DFT results

[r2SCAN] NbReS4 [P-6m2] (remark: doubtful: it includes the strain energy of another functional's geometry): formation energy = -0.8 eV/atom
[PBEsol] trigonal SnGe7Pb4 [P3m1]: density of states within about 0.4 eV of the Fermi level = 0.248 states/eV per atom
[PW91] hexagonal Tl (thallium) [P63/mmc], +0.5% biaxial strain in the (0001) plane: density of states within about 0.2 eV of the Fermi level = 0.443 states/eV per atom, mean Fermi velocity = 10.61 10⁵ m/s, energy relative to the unstrained cell = 0.006 meV/atom, mean in-plane stress, positive in tension = 0.235 GPa
[LDA] monoclinic HfZrCN [Cm]: density of states within about 0.4 eV of the Fermi level = 0.232 states/eV per atom
[PET-OMat-S (machine-learned potential)] zircon-type thulium vanadate, -1% uniaxial strain along [110]: energy relative to the unstrained cell = 0.303 meV/atom, uniaxial stress, positive in tension = -0.739 GPa
[PBEsol] rocksalt zinc sulphide: volume = 16 Å³/atom; vs observed: ZnS (4-layer polytype, P63mc): volume 19.81 Å³/atom (diffraction)
[r2SCAN] CrVO4-type PVO4 [Cmcm], -2.25% biaxial strain in the (001) plane, other dimensions held (remark: doubtful): energy relative to the unstrained cell = 13.14 meV/atom
[MACE-MPA-0 (machine-learned potential)] monoclinic MgSiO3 (magnesium metasilicate) [Cm]: shear modulus (Hill average) = 33.69 GPa, Young's modulus (Hill average) = 88.76 GPa, Poisson's ratio (Hill average) = 0.317, longitudinal speed of sound in a polycrystal = 6.419 km/s, transverse speed of sound in a polycrystal = 3.321 km/s, elastic Debye temperature = 499.0 K; vs observed: MgSiO3 (enstatite, Pbca): Debye temperature 734 K (298 K, from elastic constants); MgSiO3 (orthorhombic): Poisson's ratio 0.216 (single crystal, 298 K, Hill average from single-crystal elastic constants, Brillouin scattering); MgSiO3 (perovskite (GdFeO3 type), Pnma): shear modulus 184.2 GPa (Hill average); MgSiO3 (perovskite, Pnma): longitudinal speed of sound 10.94 km/s (298 K, isotropic average), transverse speed of sound 6.69 km/s (298 K); MgSiO3 (phase not stated): Young's modulus 90 GPa (ceramic)
[LDA] RbCdF3 [Pm-3m], on the lattice of CsCdF3: calculated smallest direct gap = 4.675 eV
[r2SCAN+D3(BJ)] orthorhombic tantalum tungsten molybdenum sulfide (Ta2WMoS8) [Pmm2]: volume = 19 Å³/atom
[PBE0] Sn2Ge3Si3 [Cm], +0.8% uniaxial strain along [001]: calculated band gap = 0.0 eV
[RPBE] rhombohedral thallium yttrium sulfide (TlYS2) [R-3m]: hole mass (harmonic mean over directions) = 0.384 m_e
[MACE-MPA-0 (machine-learned potential)] rutile-type vanadium(II) fluoride, +1% biaxial strain in the (001) plane, other dimensions held: energy relative to the unstrained cell = 1.039 meV/atom, mean in-plane stress, positive in tension = 1.245 GPa
[LAK] monoclinic YAs3O8 [Cm]: mean electron effective mass = 1.40 m_e
[vdW-DF-C09] cubic TiNF (titanium nitride fluoride) [F-43m] (remark: doubtful: the cell is unstable against strain in DFT): elastic constant C11 = 518.2 GPa, elastic constant C12 = 103.5 GPa, elastic constant C44 = -32.77 GPa
[BLYP] LiGa3 [Pm-3m] (remark: doubtful): mean Fermi velocity = 10.99 10⁵ m/s
[PBEsol] monoclinic Pb3Si3N8 [C2]: calculated band gap = 0.0 eV
[PBEsol] tetragonal sodium thallium selenide (NaTlSe2) [I-4m2]: density of states within about 0.2 eV of the Fermi level = 0.342 states/eV per atom
[r2SCAN] rhombohedral cesium cadmium nickel fluoride (Cs4CdNi3F12) [R-3m]: lattice constant a = 6.204 Å, lattice constant c = 29.96 Å, density = 5.228 g/cm³, mean distance to the nearest neighbour = 2.235 Å; vs observed: a = 6.21, c = 30 Å (diffraction)
[PET-OMat-S (machine-learned potential)] Al6PAs2Sb3 [P3m1] (remark: without LO-TO splitting): highest zone-center phonon frequency = 418 cm-1
[PET-OMat-S (machine-learned potential)] tetragonal cobalt nickel silicide (Co3NiSi8) [I4/mmm], +2% biaxial strain in the (001) plane: energy relative to the unstrained cell = 5.956 meV/atom, mean in-plane stress, positive in tension = 3.687 GPa
[rev-vdW-DF2] ScGe2SbTe5 [P3m1], -1.6% uniaxial strain along [1-100]: mean transverse strain = 0.432 %
[PBEsol] orthorhombic tungsten molybdenum oxide (W2MoO9) [Cmmm], +3% biaxial strain in the (001) plane, other dimensions held: mean distance to the nearest neighbour = 1.924 Å, shortest distance from W to its first shell of neighbours = 1.901 Å, longest distance from W to its first shell of neighbours = 1.951 Å
[PBE] tetragonal palladium nickel manganese nitride (Pd3Ni3Mn2N2) [P4mm], -0.8% uniaxial strain along [001]: volume = 13 Å³/atom